Formula, Space group, System, Method, Remark, Result, experiment
ordered Ba₀.₂₅Sr₀.₇₅O, Pm-3m, at 4 GPa, HSE06, -, calculated minimum direct band gap 3.756 eV, -
Ca2 Pd3 Si1, R-3m, +1% biaxial strain in the (11-20) plane, r2SCAN, -, strain along the (11-20) plane normal -0.706 %, -
Ba1 Cu2 Sn1, R-3m, -, PBEsol, -, product of resistivity and electron mean free path in the ab plane 15.50 10⁻¹⁶ Ω m²; product of resistivity and electron mean free path along the c direction 35.86 10⁻¹⁶ Ω m²; Poisson's ratio νH in the Hill approximation 0.300; longitudinal sound speed in the polycrystalline material 3.588 km s⁻¹; transverse elastic wave velocity in the polycrystal 1.917 km s⁻¹; Debye temperature from elastic constants 221.0 K, -
Cu4 Nb1 Zn1, F-43m, -, r2SCAN+SOC, -, volume 13.0 Å3/atom, -
C4 Si3 Ti1, P-4m2, at 4 GPa, r2SCAN, without LO-TO splitting, highest-frequency Γ mode without LO–TO splitting 890 cm⁻¹, -
ordered KNaS₀.₅Se₀.₅, P4mm, -, r2SCAN, -, ε(0) 8.1, -
Cd1 H6 Ir1 K1, F-43m, -, revTPSS, -, calculated minimum direct band gap 3.568 eV, -
ordered GaP₀.₂As₀.₈, I-4, -, LDA, -, calculated band-gap energy 0.69 eV, "GaP0.2As0.8 (alloy, F-43m): band gap = 1.65 eV (300 K, direct, electroreflectance)"
Pb1 Se2 Te2 Zn3, Cm, -, MS0, -, electron effective mass m* 0.17 m_0, -
Ba3Si5, P-62m, -, r2SCAN, -, mass density 4.001 g/cc; mean nearest-neighbor separation 2.772 Å; a-axis lattice constant 7.401 Å; c-axis length 4.833 Å; average nearest-neighbor distance at the 10-coordinate Ba site 3.474 Å, -
Zr8AgAuIn2, C2/m, -, optB88-vdW, -, average DOS within approximately ±0.4 eV of the Fermi level 0.952 states/eV per atom, -
BaFCl, P4/nmm, -, PET-OMat-S (machine-learned potential), -, lowest zone-center optical phonon frequency (negative if imaginary) 76.87 cm⁻¹, -
ordered WSi₀.₅Ge₀.₅, Pmmm, -, r2SCAN, -, volume 14.9 Å3/atom, -
N4 Nb2 Ta1 Zr1, P3m1, -, MACE-MPA-0 (machine-learned potential), -, bulk elastic modulus 326 GPa, -
Al1 Bi1 Cu1, P6₃mc, -, HSE06, without LO-TO splitting, highest-frequency Γ mode without LO–TO splitting 230 cm⁻¹, -
O7 Si2 Sr1 Zr1, C2, on the lattice of SrZrGe2O7, PBEsol, -, calculated minimum direct band gap 4.449 eV, -
B4 Ga3 P7, I-4m2, -3% biaxial strain in the (100) plane, r2SCAN, -, lowest zone-center optical phonon frequency (negative if imaginary) 84.99 cm⁻¹, -
Br3 Ca1 K1, Cmcm, -, WC, without LO-TO splitting, highest-frequency Γ mode without LO–TO splitting 222 cm⁻¹, -
Al4SiC4, P63mc, -0.75% biaxial strain in the (0001) plane, HSE06, -, volume 11.0 Å3/atom, "unstrained Al4SiC4 (P63mc): volume = 11.20 Å³/atom (298 K, diffraction)"
Cu2 Rh1, P-3m1, -, optB88-vdW, -, average DOS within approximately ±0.2 eV of the Fermi level 0.875 states/eV per atom; average vF 3.593 10⁵ m/s; directionally averaged bare plasma frequency 6.575 eV; intraband plasma energy for polarisation parallel to the basal plane 6.824 eV; free-carrier plasma energy in the c direction 6.046 eV; orientation-averaged ρλ product 7.163 10⁻¹⁶ Ω m², -
ordered Cd₀.₂₅Zn₀.₇₅Se, R3m, at 3 GPa, HSE06, -, calculated minimum direct band gap 2.014 eV, "Cd0.25Zn0.75Se (alloy, F-43m): band gap = 2.46 eV (film, 15 K, photoluminescence)"
Al2 As2 B1 P1, P3m1, -1% biaxial strain in the (0001) plane, MACE-MPA-0 (machine-learned potential), -, strain energy per atom 1.563 meV/atom; mean in-plane stress (negative in compression) -1.285 GPa, -
I3 Rb2 Tl1, Immm, -, LDA, -, GH 6.67 GPa; aggregate Young's modulus Y (VRH) 17.71 GPa; Poisson's ratio νH in the Hill approximation 0.327; longitudinal sound speed in the polycrystalline material 2.298 km s⁻¹; transverse elastic wave velocity in the polycrystal 1.165 km s⁻¹, -
tetragonal perovskite KNbO₃, -, -4.5% uniaxial strain along [001], optB88-vdW, without LO-TO splitting, highest-frequency Γ mode without LO–TO splitting 571 cm⁻¹, "unstrained KNbO3 (orthorhombic perovskite, Amm2): highest zone-centre phonon = 602 cm⁻¹ (ceramic, 300 K, Raman scattering)"